AuCoSn2 (R3) / PBE / formation enthalpy -0.1 eV per atom
VS2, sheet / r2SCAN / EA 5.7 eV
Pb2Si3CGe4 (R3m) / AM05 / DOS near E_F (about ±0.2 eV) 0.227 states/eV per atom
Nb3VC3Si (P3m1) / PET-OMAD-S (machine-learned potential) / bulk modulus K 227 GPa
Ag5F3I2 (Immm) / mBJ / calculated energy gap 1.7 eV
HfNb3O8 (Immm), at 3 GPa / PBE / V/N 12 Å³ per atom
rock-salt silicon carbide / r²SCAN+D3(BJ) / V/N 8 Å³ per atom [observed: SiC (51-layer polytype, R3m): volume = 10.34 Å³/atom (diffraction)]
HfTi2W3N6 (P3m1), -2% biaxial strain in the (0001) plane / PET-OMAD-S (machine-learned potential) / V/N 10 Å³ per atom